DFT results

r2SCAN run on CaGa2O4 (Fd-3m) finished: calculated band gap Eg = 3.5 eV
r2SCAN run on V2O3 (P2/c) finished: G = 86 GPa, Young's modulus = 227 GPa [observed: V2O3 (α-Al2O3 type (trigonal), R-3c): shear modulus 80.18 GPa (single crystal, 273 K, Hill average, ultrasonic pulse)]
HSE06 run on Cs3Y6Sb2AsTe6 (P-31m) finished: calculated band gap Eg = 0.8 eV
r2SCAN+rVV10 run on In2O3 (Pna2_1) finished: formation energy per atom = -1.8 eV per atom [observed: In2O3 (Ia-3): formation enthalpy -930.9 kJ/mol (298 K)]
HSE06 run on Lu2GaAlO6 (P21/c) finished: mean atomic volume = 10 A^3/atom
LDA run on La5Sn3Se (P6_3/mcm) finished: total magnetic moment per atom = 0.0 Bohr magnetons per atom
r2SCAN+rVV10 run on RbKNaBiTe3 (P2_13), (100) face finished: surface energy = 0.3 J/m2
r2SCAN run on LiPa3O8 (I4/mmm) finished: ρ = 9.11 g/cm3, cohesive energy = 7.32 eV per atom
r2SCAN run on HfNb3Ge4Sb3Te (P4mm) finished: G = 76 GPa, Young's modulus = 188 GPa
r2SCAN+U run on scheelite-type YVO4 (I4_1/a) finished: G = 64 GPa, Young's modulus = 170 GPa [observed: YVO4 (I41/amd): Young's modulus 133 GPa]
r2SCAN run on B2 TiIr finished: mean atomic volume = 15 A^3/atom [observed: TiIr (P4/mmm): volume 14.74 Å³/atom (diffraction)]
HSE06 run on Na23In(CN2)12 (Cm) finished: calculated electronic band gap Eg with SOC included = 3.72 eV